linear response in PBEsol run on V4CP3 (P63/mmc) finished: λ = 0.24
linear response in r2SCAN run on Nb₃Cu (P4/nmm), spin-orbit: if heavy finished: λ = 0.75
linear response in r2SCAN run on ScTi₄C₅ (I4/m), spin-orbit: if heavy finished: λ = 0.28
linear response in PBEsol run on La3Al (Pm-3m) finished: λ = 1.64 [expt.: electron–phonon coupling constant 0.88 (single crystal, by McMillan's formula, McMillan equation)]
linear response in PBEsol run on Ti3NbC4 (I4/mmm) finished: λ = 0.40
linear response in r2SCAN run on ZrNbN (P4/mmm), spin-orbit: if heavy finished: λ = 0.75
linear response in r2SCAN run on LiMgB₂ (R3m), spin-orbit: if heavy finished: λ = 0.62
linear response in r2SCAN run on Nb₃Mo (Fm3̄m), spin-orbit: if heavy finished: λ = 0.85 [expt.: Nb3Mo (alloy, Im-3m): electron–phonon coupling constant 0.573 (by McMillan's formula, McMillan formula)]
linear response in r2SCAN run on ScBeB₂ (Cmcm), spin-orbit: if heavy finished: λ = 0.30
linear response in r2SCAN run on Mg₂AgB₂ (R3̄m), spin-orbit: if heavy finished: λ = 0.48
linear response in PBEsol run on Sc4Nb5C4N5 (P-3m1) finished: λ = 0.75
linear response in r2SCAN run on Mo₃C₂ (Pnnm) finished: λ = 0.86
linear response in r2SCAN run on In₂GaS₄ (Fd3̄m), spin-orbit: if heavy finished: λ = 0.73
linear response in r2SCAN run on V₂BeSi₃ (C222₁), spin-orbit: if heavy finished: λ = 0.33
linear response in r2SCAN run on YZr₂N₃ (P3̄m1), spin-orbit: if heavy finished: λ = 0.63
linear response in r2SCAN run on Ca₄ZnSi₇ (P6̄m2), spin-orbit: if heavy finished: λ = 1.28
linear response in PBEsol run on Nb₂Mo₂C₃ (C2/m) finished: λ = 0.64
linear response in r2SCAN run on AlB₂ (P6/mmm) finished: λ = 0.48
linear response in r2SCAN run on NaC₆ (P6/mmm), spin-orbit: if heavy finished: λ = 0.77
linear response in r2SCAN run on Sc₃BC₃ (Cmcm), spin-orbit: if heavy finished: λ = 0.25
linear response in r2SCAN run on Sr₃AuSn₃ (C2/m) finished: λ = 0.28
linear response in r2SCAN run on Ca₃Rh₅In (P3̄m1), spin-orbit: if heavy finished: λ = 0.34
linear response in r2SCAN run on Sc4O3N (R-3m) finished: λ = 0.70
linear response in PBEsol run on LiLa₂O₃ (Immm) finished: λ = 0.40